When Nb5Ge3 [I4/mcm] is calculated with HSE06+D3, the formation energy is -0.69 eV/atom.
We ran PBE on tetragonal LaCuOS [No. 129] and found that its formation energy is -2.04 eV/atom.
We ran evGW0 on SrHfO3 [Pnma] (on the r2SCAN structure) and found that its computed electronic band gap is 6.81 eV. In the lab, SrHfO3 (Pnma) shows a band gap of 6.1 eV (film, spectroscopic ellipsometry).
We ran r2SCAN on scheelite-type PbMoO4 and found that its formation energy is -1.97 eV/atom. When it is measured, the formation enthalpy is -1051.9 kJ/mol (wulfenite, 298.15 K).
We ran r2SCANh on inverse Heusler Fe2CoSi [F-43m] and found that its μ_spin(Fe) is 2.96 μB and its μ_spin(Co) is 1.42 μB.
When CrSb2 [Pnnm] is calculated with r2SCANh, the μ_spin(Cr) is 3.35 μB. Experiment gives CrSb2 (Pnnm) an ordered moment of 1.94 μB (marcasite, for Cr, neutron diffraction).
When tetragonal BaMn2P2 [No. 139] is calculated with r2SCAN+D4, the atomic volume is 21.0 Å³ per atom. Experiment gives it a volume of 21.29 Å³/atom (diffraction).
We ran vdW-DF-cx on monoclinic ZnB12O14(OH)10 [No. 14] and found that its atomic volume is 8.9 Å³ per atom. Experiment gives it a volume of 8.94 Å³/atom (296 K, diffraction).
We ran BLYP on D03 Fe3Si and found that its μ_spin(Fe) is 2.53 μB. Experiment gives it an ordered moment of 2.23 μB (DO3, for Fe, D site, 8 nearest Fe neighbours, neutron diffraction).
When monazite EuPO4 is calculated with optB88-vdW, the formation energy is -2.92 eV/atom. When it is measured, the formation enthalpy is -1870 kJ/mol, or -3.231 eV/atom (powder, 298 K, oxide melt solution calorimetry).
We ran revPBE on monoclinic In4(P2S6)3 [No. 14] (remark: it relaxed far from the starting structure) and found that its atomic volume is 32.9 Å³ per atom. When In4(P2S6)3 (P21/c) is measured, the volume is 22.39 Å³/atom (diffraction).
When C15 YIr2 is calculated with vdW-DF-cx, the lattice parameter along the a axis is 7.505 Å. When it is measured, a = 7.518 Å (C15).